Benchmark for CaBe2Ge2 (P4/nmm)

### Lattice constant c
| source | value | notes |
|---|---|---|
| expt. | 9.92 Å | diffraction |
| DFT-PBE | 9.891 Å | calculated |
| DFT-PBEsol | 9.804 Å | calculated |
| DFT (r2SCAN) | 9.861 Å | calculated |
| DFT (LDA) | 9.659 Å | calculated |

### Lattice constant a
| source | value | notes |
|---|---|---|
| expt. | 4.02 Å | CaBe2Ge2 type, X-ray diffraction |
| DFT (r2SCAN) | 4.009 Å | calculated |
| DFT (LDA) | 3.943 Å | calculated |
| DFT-PBEsol | 3.997 Å | calculated |
| DFT-PBE | 4.041 Å | calculated |

### Volume
| source | value | notes |
|---|---|---|
| expt. | 16.03 Å³/atom | diffraction |
| SevenNet-0 (machine-learned potential) | 16.13 Å³/atom | calculated |
| DFT-PBEsol | 15.66 Å³/atom | calculated |
| PET-OMAD-S (machine-learned potential) | 15.5 Å³/atom | calculated |
| DFT-PBE | 16.04 Å³/atom | calculated |
| WC | 15.61 Å³/atom | calculated |
| MACE-MPA-0 (machine-learned potential) | 16.11 Å³/atom | calculated |
| PET-MAD-S 1.6 (machine-learned potential) | 15.84 Å³/atom | calculated |
| DFT (r2SCAN) | 15.85 Å³/atom | calculated |
| DFT (LDA) | 15.01 Å³/atom | calculated |

### Density
| source | value | notes |
|---|---|---|
| expt. | 4.21 g/cm³ | CaBe2Ge2 type, X-ray diffraction |
| DFT (LDA) | 4.497 g/cm³ | calculated |
| DFT-PBE | 4.191 g/cm³ | calculated |
| DFT-PBEsol | 4.312 g/cm³ | calculated |
| DFT (r2SCAN) | 4.261 g/cm³ | calculated |